Calculated properties

In experiments on unstrained BAs (F-43m), the volume is 13.63 Å³/atom (diffraction). Calculations on cubic BAs (F-43m) (-1% biaxial strain in the (110) plane) with DFT (PBEsol) yield an average volume per atom of 13.4 Å3/atom.

With r2SCAN meta-GGA, we obtain for Mn6SiGe2 (P-62m, no. 189) an average volume per atom of 13.7 Å3/atom.

Calculations on MgCdO2 (R-3m, no. 166) with DFT-LDA yield an average volume per atom of 10.7 Å3/atom.

Experimentally, RbScS2 (R-3m) has a volume of 23.98 Å³/atom (293 K, diffraction). With r2SCAN meta-GGA, we obtain for RbScS2 (P-3m1, no. 164) an average volume per atom of 24.6 Å3/atom.

Calculations on Ba10LaEu (I4/mmm, no. 139) with DFT (PBEsol) yield an average volume per atom of 53.6 Å3/atom.

With DFT (PBEsol), we obtain for Ca2Mg3Al (R-3m) an average volume per atom of 25.6 Å3/atom.

Calculations on BaCu2BP (I4mm, no. 107) with vdW-DF yield an average volume per atom of 18.8 Å3/atom.

With PET-MAD-S 1.6 (machine-learned potential), we obtain for HfTaN2 (P63/mmc, no. 194) an average volume per atom of 11.1 Å3/atom.

As measured, MnPd3 (I4/mmm) has a volume of 14.83 Å³/atom (diffraction). With DFT (PBEsol), we obtain for Cu3Au-type MnPd3 an average volume per atom of 14.3 Å3/atom.

Calculations on BaIn2PbO6 (R-3, no. 148) with HSE06 hybrid DFT yield an average volume per atom of 17.4 Å3/atom.

With MACE-MPA-0 (machine-learned potential), we obtain for CaMg2Sb2O8 (P-3) an average volume per atom of 16.8 Å3/atom.

With MS-B86bl, we obtain for Sc4As3Se (Cmmm) an average volume per atom of 20.8 Å3/atom.

With r2SCAN meta-GGA, we obtain for TiNb5Fe4Pd2 (I4/mmm, no. 139) an average volume per atom of 14.5 Å3/atom.

Calculations on In2BiO2 (Fmmm, no. 69) with HSE06 hybrid DFT yield an average volume per atom of 19.0 Å3/atom.

Calculations on Sb2OSSe (C2/m) with BEEF-vdW yield an average volume per atom of 25.1 Å3/atom.

Calculations on In3PSb2 (P3m1, no. 156) with DFT-LDA yield an average volume per atom of 30.7 Å3/atom.

Calculations on Cs2NaZnF6 (Fm-3m, no. 225) (external pressure of 8 GPa) with r²SCAN+D3(BJ) yield an average volume per atom of 14.2 Å3/atom.

Calculations on Ti2BiSbAs2 (Cm) with HSE06 hybrid DFT yield an average volume per atom of 19.5 Å3/atom.

Calculations on LaLu3N2Se2F2 (Cm, no. 8) ((010) in-plane biaxial strain of +1%) with r2SCAN meta-GGA yield an average volume per atom of 19.2 Å3/atom.

With r²SCAN+rVV10, we obtain for Sn2Ge3SeTe4 (R3m, no. 160) an average volume per atom of 28.1 Å3/atom.

Calculations on Ge2S3Se (Pm, no. 6) with rVV10 yield an average volume per atom of 21.3 Å3/atom.

Calculations on LaCoAs (I41md, no. 109) with DFT (PBEsol) yield an average volume per atom of 19.6 Å3/atom.

Calculations on Sr8PtAu (C2/m, no. 12) with r2SCAN meta-GGA yield an average volume per atom of 47.5 Å3/atom.

With DFT-LDA, we obtain for KI2 (R-3m, no. 166) an average volume per atom of 48.4 Å3/atom.